Simulation summary

formula	symmetry	system	expt.	functional	result
Ba$_{2}$PbBi$_{2}$	Immm	-	-	PBEsol	density 7.95 g/cm³; states at Fermi level 0.48 per eV per atom
Nb$_{2}$In$_{7}$C	R$\bar{3}$m	wavelength: 633, thickness: 10	-	PBEsol	mean absorption of a small sphere in water from 400 to 700 nm 7.3 μm² per μm³; mean absorption of a small sphere in water from 700 to 1350 nm 1.7 μm² per μm³; mean ε2 of the transitions between bands from 800 to 2500 nm 103.2
Cs$_{2}$HgCdCl$_{6}$	Fm$\bar{3}$m	-	-	r2SCAN+rVV10	volume 29.0 Å³/atom
Pb$_{2}$Lu$_{2}$O$_{7}$	Fd$\bar{3}$m	temperature: 300	-	Boltzmann equation in PET-MAD, on a structure that the potential relaxed and DFT didn't	mean lattice thermal conductivity at 300 K by the Boltzmann equation in a learned potential 3.22 W/(m K); lattice thermal conductivity in its best direction at 300 K by the Boltzmann equation in a learned potential 3.22 W/(m K); lattice thermal conductivity in its worst direction at 300 K by the Boltzmann equation in a learned potential 3.22 W/(m K); ratio of the best direction's lattice thermal conductivity to the worst's at 300 K by the Boltzmann equation in a learned potential 1.00; mean lattice thermal conductivity with one isotope of each element at 300 K by the Boltzmann equation in a learned potential 3.22 W/(m K); mean width of the phonons, as a share of their frequency, at 300 K by the Boltzmann equation in a learned potential 4.5 %
MnCuAl2	P4/mmm	-	-	r2SCAN	net moment 0.00 μB/atom
Zr$_{6}$RuSb$_{2}$	P$\bar{6}$	-	-	r2SCAN	volume 22.1 Å³/atom
GaSbO$_{4}$	I4$_{1}$md	-	GaSbO4 (rutile, P42/mnm): density = 6.54 g/cm³	HSE06	computed least direct gap 2.94 eV; density 6.60 g/cm³; energy above competing phases -101 meV/atom
Na$_{4}$MgCr$_{3}$O$_{12}$	C2/c	-	-	r2SCAN	density 2.96 g/cm³; energy above competing phases 17 meV/atom; cohesive energy 4.64 eV/atom
RbReO$_{3}$	Pm$\bar{3}$m	-	-	PBEsol	density 8.81 g/cm³; states at Fermi level 0.32 per eV per atom
wolframite NiWO$_{4}$	-	-	volume = 10.65 Å³/atom (diffraction)	r2SCAN+U	volume 10.7 Å³/atom
Hf3GeO8	I-42m	-	-	HSE06	computed band gap 6.39 eV
K$_{5}$H(CN$_{2}$)$_{2}$	P4/ncc	-	-	at 0 K, the Pockels tensor	largest clamped Pockels coefficient r 0.00 pm/V; clamped n³r over the permittivity along the field in the best direction 0.00 pm/V; largest clamped n³r 0.00 pm/V
ThHf2B6	P6/mmm	-	-	r2SCAN	volume 11.0 Å³/atom
Rb$_{2}$MgSnO$_{4}$	P2/m	-	-	HSE06	computed band gap 4.03 eV
LuCuTe$_{2}$	P2/m	-	-	r2SCAN	electronic permittivity 10.90
CsB(OH)4·2H2O	P-421c	gap: G0W0	-	the Bethe-Salpeter equation (on r2SCAN's bands, from G0W0's gap)	computed photon energy of the first bright exciton (counted from G0W0's gap) 8.37 eV
cubic perovskite CsCaCl$_{3}$	-	-	-	r2SCAN+rVV10	energy of formation -2.69 eV/atom
CuAuH2S2	P2/c	-	-	r2SCAN+D4	density 5.70 g/cm³
RaMo$_{3}$Se$_{3}$	P6$_{3}$/m	-	-	r2SCAN+rVV10	energy of formation -0.95 eV/atom
Pt2CuIn	I4/mmm	-	-	phonons alone in PBEsol, at 300 K	mean free path of electrons at 300 K 30.0 nm
Cu$_{2}$Al$_{2}$Se$_{3}$S	C2	-	-	HSE06	volume 21.1 Å³/atom
MoGaB	Cmcm	-	-	PBEsol	logarithmic mean energy of the phonons that couple 26.4 meV; product of λ and the phonons' mean square energy 342 meV²
KBr$_{2}$F	Pmc2$_{1}$	gap: HSE06, wavelength: 589, thickness: 500	-	an independent-particle absorption spectrum (r2SCAN, shifted to HSE06's gap)	computed height of the onset of absorption above the band gap 0.75 eV; refractive index at 589 nm 1.85; birefringence at 589 nm 0.476
CsBiOSe	Cmc2$_{1}$	-	-	HSE06	computed least direct gap 1.63 eV; density 5.84 g/cm³
CsCl-type LiPd	Pm$\bar{3}$m	-	-	r2SCAN	density 7.26 g/cm³; energy above competing phases 23 meV/atom; cohesive energy 3.23 eV/atom; states at Fermi level 0.28 per eV per atom
C14 ZrAl$_{2}$	P6$_{3}$/mmc	-	-	r2SCAN	net moment 0.00 μB/atom
VReO$_{6}$	P1	-	-	r2SCANh	computed least direct gap 2.33 eV; density 5.31 g/cm³
KBrCl$_{2}$	Pa$\bar{3}$	-	-	DD-RSH-CAM with spin-orbit coupling	computed band gap 5.63 eV
Mg$_{2}$B$_{2}$O$_{5}$	P$\bar{1}$	-	-	HSE06	computed least direct gap 7.34 eV
La$_{2}$Ni$_{12}$P$_{5}$	P2$_{1}$/m	-	-	r2SCAN	spin polarisation of the current, negative for the minority spin 0.0 %; lowest plasma frequency of any direction 1.43 eV; highest plasma frequency of any direction 2.29 eV; resistivity times mean free path 25.4 10⁻¹⁶ Ω m²; resistivity times mean free path, along the best axis 17.8 10⁻¹⁶ Ω m²; resistivity times mean free path, along the worst axis 41.0 10⁻¹⁶ Ω m²
CaCO$_{3}$	P1	-	CaCO3 (limestone (calcite), R-3c): formation enthalpy = -1206.9 kJ/mol (298.15 K)	r2SCAN	energy of formation -2.42 eV/atom
La$_{3}$InS$_{6}$	Pnn2	-	-	r2SCAN	energy above competing phases -8 meV/atom